Simulation summary

BiSbSe3 (#11); PBE+D3(BJ); volume per atom 27.3 Å³/atom
ordered Mg2Sn0.5Si0.5O4 (#216); SevenNet-0 (machine-learned potential); volume per atom 10.7 Å³/atom
FeNi3 (#139), (001) in-plane biaxial strain of -2.4%; CHGNet 0.3.0 (machine-learned potential); volume per atom 10.8 Å³/atom [expt.: unstrained FeNi3 (Pm-3m): volume = 11.14 Å³/atom (diffraction)]
BiCuS2 (#160); DFT-PBE; volume per atom 24.1 Å³/atom [expt.: BiCuS2 (Pnma): volume = 21.81 Å³/atom (diffraction)]
Cd2GeLi (#216), external pressure of 3 GPa; DFT-PBEsol; volume per atom 18.0 Å³/atom
BaO3Sn (#221), external pressure of 8 GPa; DFT-PBEsol; volume per atom 13.5 Å³/atom [expt.: BaO3Sn (Pm-3m) at ambient pressure: volume = 13.87 Å³/atom (diffraction)]
Mg3CdZn2O6 (P3m1), -2% biaxial strain in the (0001) plane; SevenNet-l3i5 (machine-learned potential); volume per atom 12.8 Å³/atom
ordered In0.75Al0.25P (#8), uniaxial strain ε = -0.8% along [001]; DFT-r2SCAN; volume per atom 24.2 Å³/atom